Calculated properties

La2 P4 Rh3 Zn1 (P-4m2, No. 115), neutral point defect V_{P} (site 2 of 3), 30-atom simulation cell | HSE06 | N(E) within ~0.4 eV of EF: 0.305 states/eV per atom
NiPdPt2Sn2 (Pm) | r²SCAN | ρ_calc: 13.08 g/cc | average nearest-neighbor distance: 2.621 Å | mean nearest-neighbour (NN) distance of palladium for a coordination number of 11: 2.894 Å | mean nearest-neighbour (NN) distance of nickel for a coordination number of 11: 2.852 Å
C2 S1 Sc4 Se1 (P-6m2, No. 187) | OFR2 | N(E) within ~0.2 eV of EF: 0.070 states/eV per atom
Sr2Ag (I4/mcm), (101) surface, 7.9 Å film | r²SCAN | vacuum work function: 2.54 eV
stishovite (SiO2) (P42/mnm), As substituting for Si, 1 in 8 | GGA-PBEsol (remark: doubtful) | calculated width of the largest electronic gap close to EF: 2.319 eV; vs observed: undoped SiO2 (P42/mnm): optical gap = 8.75 eV (single crystal, 290 K, optical absorption threshold)
S1 Si1 Y2 (I4_1/amd, No. 141) | HISS | atomic volume: 23.2 Å3/atom
Sc4 Se1 Te5 (C2, No. 5) | SCAN | calculated E_gap: 0.72 eV
Ir1 La1 O4 (P2_1/c, No. 14), point defect Ru_{Ir}, 1-in-4 replacement | r²SCAN | cell spin magnetic moment: 4.994 μ_B | largest local spin magnetic moment μ_spin: 1.527 μ_B
cesium tetrabromogallate (CsGaBr4) (Pnma, No. 62), (100) facet, film 12.2 angstroms in thickness | HSE12 | calculated E_gap: 5.17 eV
vanadium disilicide (VSi2) (I4/mmm, No. 139) | optB88-vdW | N(E) within ~0.4 eV of EF: 0.440 states/eV per atom
Ag2 Ca1 Mg5 (Immm, No. 71), (100) facet, film 5.4 angstroms in thickness | rMS-RPBEl | calculated E_gap: 0.00 eV
B8 Co7 Ni1 (Pm, No. 6), neutral point defect O_{i}, 32-atom simulation cell | r²SCAN (remark: doubtful: the average over energy may be far from the value at the Fermi level itself, and can even change the other way) | N(E) within ~0.4 eV of EF: 0.359 states/eV per atom
Ba5 S1 Se4 (Immm, No. 71), (100) facet, film 9.2 angstroms in thickness | LDA | electron affinity χ: 2.36 eV
Cd1 Hg1 Se7 Te1 Zn6 (Cm, No. 8) | GGA-PBEsol | harmonic average of the effective mass of holes over crystal directions: 0.184 m_0 | energy of mixing ΔE_mix (reference states: CdHgZn6Te8 and CdHgZn6Se8, both in space group Cm): 9.326 meV atom⁻¹
double perovskite MgLa2GeO6, point defect In_{Ge}, 1-in-4 replacement | HSE06 (remark: doubtful: it includes the strain energy of another functional's geometry) | ΔE_sub: 4.50 eV
ZnReF6 (R-3) | GAM | net magnetization: 0.38 μB/atom
Co7Ge (Pmm2), neutral Co vacancy (site 1 of 5), 32-atom cell, Ge-rich | PET-OMat-S (machine-learned potential) | defect formation energy: 1.85 eV
NaBiTi2O6 (P4mm), neutral Ti vacancy, 40-atom cell | r²SCAN (remark: doubtful) | greatest distance moved by any host atom: 1.703 Å
B4 Co1 Fe2 La2 Pt1 (C222, No. 21) | GGA-PBEsol (remark: doubtful: it relaxed to a cell whose proportions differ from the given one's by over 8%) | atomic volume: 13.7 Å3/atom
Cu2ZnSiSe4 (Pmn21), Te substituting for Cu, 1 in 8 | r²SCAN (remark: doubtful: a label or description may not fit the structure that was computed) | avg. dopant–NN distance (4 neighbors): 2.726 Å
Ag1 Ba1 Si1 (P6_3/mmc, No. 194), (11-20) facet, film 6.6 angstroms in thickness | HISS | calculated E_gap: 0.00 eV
Ba1 Ir1 Zr1 (P4/nmm, No. 129), neutral point defect Ir_{Zr}, 24-atom supercell, referenced to the pure elements | HSE06 (remark: doubtful: it includes the strain energy of another functional's geometry) | defect formation energy: 1.46 eV
C4 Mg3 N8 Zn1 (R-3m, No. 166) | LDA | atomic volume: 10.4 Å3/atom
Bi2 In6 Sb1 Se3 (C2/m, No. 12) | r²SCAN | atomic volume: 27.5 Å3/atom